{"compound": "NaLiTiS3", "space_group": "P21/m", "method": "hybrid DFT (HSE06)", "calculated min. direct gap [eV]": 1.84, "bandgap calculated with spin–orbit coupling (SOC) [eV]": 1.70}
{"compound": "Rb3KCe2Se6", "space_group": "C2/m, No. 12", "method": "r²SCAN+rVV10", "NN Ce–Se separation [Å]": 2.69, "NN K–Se separation [Å]": 3.21, "NN Rb–Se separation [Å]": 3.30}
{"compound": "Cs2Pt3US6", "space_group": "Fmmm, No. 69", "method": "r²SCAN+rVV10", "VBM offset between the two spin channels [eV]": 0.70, "absolute difference between majority- and minority-spin CBM energies [eV]": 0.61}
{"compound": "CuSbTe2", "space_group": "Pna21, No. 33", "method": "r²SCAN+rVV10", "n(Te 5s) per atom summed over filled states": 1.8, "occupied Te 5s band centre relative to the VBM [eV]": -11.71, "n(Te 5p) per atom summed over filled states": 4.4, "occupied Te 5p band centre relative to the VBM [eV]": -3.26}
{"compound": "MnNiSb2", "space_group": "P-3m1", "method": "DFT (r2SCAN)", "n(Sb 5p) per atom summed over filled states": 3.6, "normalized first moment of the occupied Sb 5p projected density of states about EF [eV]": -3.76}
{"compound": "ScHf3Cu2", "space_group": "P4mm, No. 99", "method": "DFT (r2SCAN)", "magnetization M [μB/atom]": 0.05}
{"compound": "Ag5BiF8", "space_group": "I-4, No. 82", "method": "DFT (r2SCAN)", "stiffness coefficient c11 [GPa]": 75.0, "stiffness coefficient c12 [GPa]": 51.4, "stiffness coefficient c13 [GPa]": 54.9, "stiffness coefficient c33 [GPa]": 102, "stiffness coefficient c44 [GPa]": -0.4, "stiffness coefficient c66 [GPa]": 1.4}
{"compound": "NaInSnS4", "space_group": "I-4", "method": "r²SCAN+rVV10", "energy above hull (E_hull) [meV atom⁻¹]": 81, "atomisation energy per atom [eV/atom]": 3.58, "volumetric mass density [g/cm3]": 3.47, "ΔEf with SOC [eV/atom]": -0.787, "experimental value": "NaInSnS4 (hexagonal): density 3.102 g/cm³ (calculated from X-ray cell)"}
{"compound": "Y3IrPt2Zn3", "space_group": "P-62m, No. 189", "method": "DFT (r2SCAN)", "wavelength at the reflectance minimum [nm]": 490, "reflectance R(λ_dip) [%]": 41}
{"compound": "Mg2TaIr3", "space_group": "Cmmm", "method": "DFT (r2SCAN)", "average imaginary part of the interband relative permittivity (800–2500 nm)": 36}
{"compound": "AuNpI5", "space_group": "C2/c", "method": "r²SCAN+rVV10", "NN Au–I separation [Å]": 2.66, "NN Np–I separation [Å]": 2.91}
{"compound": "Rb3AgMg2Cl9", "space_group": "P-3m1, No. 164", "method": "r²SCAN+rVV10", "magnetization M [μB/atom]": 0.07}
{"compound": "HfNi2As", "space_group": "P63/mmc, No. 194", "method": "DFT (r2SCAN)", "plasma frequency [eV]": 3.57, "RMS Fermi velocity [×10⁵ m/s]": 3.19, "λ × ρ0 [×10⁻¹⁶ Ω m²]": 13.8, "lowest plasma frequency ωp [eV]": 2.75, "max. plasma freq. [eV]": 3.92, "resistivity scaling figure of merit ρλ for the best axis [×10⁻¹⁶ Ω m²]": 12.1}
{"compound": "LaNiAuGa2", "space_group": "P4/nmm, No. 129", "method": "DFT (r2SCAN)", "calculated band-gap energy [eV]": 0.00}
{"compound": "InS", "space_group": "R-3m, No. 166", "method": "r²SCAN+rVV10", "B/G ratio": 1.85, "longitudinal elastic wave velocity (vl) [km s⁻¹]": 3.43, "speed of sound (transverse waves) [km s⁻¹]": 1.92, "vm [km s⁻¹]": 2.14, "Debye temp. [K]": 214, "κL,min [W/mK]": 0.46}
{"compound": "Sr2Ca6Pt", "space_group": "Fm-3m, No. 225", "method": "DFT (r2SCAN)", "n(Pt 5d) per atom summed over filled states": 9.6, "normalized first moment of the occupied Pt 5d projected density of states about EF [eV]": -3.35}
{"compound": "Y2NiTe", "space_group": "R3m", "method": "r²SCAN+rVV10", "plasma frequency [eV]": 2.29, "RMS Fermi velocity [×10⁵ m/s]": 4.04, "λ × ρ0 [×10⁻¹⁶ Ω m²]": 39.6, "lowest plasma frequency ωp [eV]": 2.16, "max. plasma freq. [eV]": 2.35, "resistivity scaling figure of merit ρλ for the best axis [×10⁻¹⁶ Ω m²]": 36.2}
{"compound": "Ti5RuZn4", "space_group": "P4/mmm, No. 123", "method": "DFT (r2SCAN)", "NN Ti–Ru separation [Å]": 2.66, "NN Ti–Zn separation [Å]": 2.70}
{"compound": "BaGeSe2", "space_group": "Pmc21, No. 26", "method": "r²SCAN+rVV10", "stiffness coefficient c11 [GPa]": 59.8, "stiffness coefficient c12 [GPa]": 30.6, "stiffness coefficient c13 [GPa]": 22.3, "stiffness coefficient c22 [GPa]": 59.8, "stiffness coefficient c23 [GPa]": 25.8, "stiffness coefficient c33 [GPa]": 75.5}
{"compound": "β-CrAsO4", "method": "r²SCAN+U shifted to the HSE06 gap", "refractive index in the long-wavelength limit": 1.95, "electronic part of the relative permittivity (εel)": 3.79, "589 nm refractive index": 1.99, "optical birefringence (λ → ∞)": 0.047, "optical birefringence at 589 nm": 0.051, "V-number": 33}
{"compound": "Mg14ZrBi", "space_group": "P-6m2, No. 187", "method": "DFT (r2SCAN)", "DOS at EF [per eV per atom]": 0.46}
{"compound": "LiAg2ScF6", "space_group": "P21/c, No. 14", "method": "DFT (r2SCAN)", "energy above hull (E_hull) [meV atom⁻¹]": 5, "atomisation energy per atom [eV/atom]": 4.47, "volumetric mass density [g/cm3]": 5.12}
{"compound": "ScFeRuSi2", "space_group": "I-4m2, No. 119", "method": "DFT (r2SCAN)", "formation energy [eV/atom]": -0.66}
{"compound": "CoGa", "space_group": "P21, No. 4", "method": "DFT (r2SCAN)", "volume per atom [Å3/atom]": 12.3, "experimental value": "CoGa (Pm-3m): volume 11.98 Å³/atom (diffraction)"}
{"compound": "Ca2ScRh5Si2", "space_group": "P4/mbm, No. 127", "method": "DFT (r2SCAN)", "n(Sc 3d) per atom summed over filled states": 1.7, "normalized first moment of the occupied Sc 3d projected density of states about EF [eV]": -2.08, "n(Rh 4d) per atom summed over filled states": 8.6, "normalized first moment of the occupied Rh 4d projected density of states about EF [eV]": -2.63, "n(Si 3p) per atom summed over filled states": 2.8, "normalized first moment of the occupied Si 3p projected density of states about EF [eV]": -4.20}
{"compound": "PdPtAl3", "space_group": "P3m1, No. 156", "method": "DFT (r2SCAN)", "DOS(EF) (with SOC) [per eV per atom]": 0.17}
{"compound": "Sr2Au6SnSi", "space_group": "Pmmn", "method": "DFT (r2SCAN)", "formation energy [eV/atom]": -0.54}
{"compound": "Sc5Rh6In", "space_group": "Cmmm, No. 65", "method": "DFT (r2SCAN)", "n(In 5p) per atom summed over filled states": 2.3, "normalized first moment of the occupied In 5p projected density of states about EF [eV]": -3.51}
{"compound": "YMg2Ag2", "space_group": "P-3m1, No. 164", "method": "DFT (r2SCAN)", "bandwidth of hyperbolic dispersion [eV]": 0.00, "average imaginary part of the interband relative permittivity (800–2500 nm)": 20}
{"compound": "Y5ScZn4", "space_group": "Pmmm", "method": "DFT (r2SCAN)", "mean Y Bader volume [Å3]": 19.4, "mean Sc Bader volume [Å3]": 29.7, "mean Zn Bader volume [Å3]": 28.2}
{"compound": "Fr2AgAmI6", "space_group": "Fm-3m", "method": "r²SCAN+rVV10", "magnetisation μ0M [T]": 0.16, "spin polarization at the Fermi level [%]": 100}
{"compound": "Ca2Ir2ZnSn3", "space_group": "Cm, No. 8", "method": "DFT (r2SCAN)", "stiffness coefficient c11 [GPa]": 104, "stiffness coefficient c12 [GPa]": 45.3, "stiffness coefficient c13 [GPa]": 42.8, "stiffness coefficient c22 [GPa]": 152, "stiffness coefficient c23 [GPa]": 83.8, "stiffness coefficient c33 [GPa]": 109}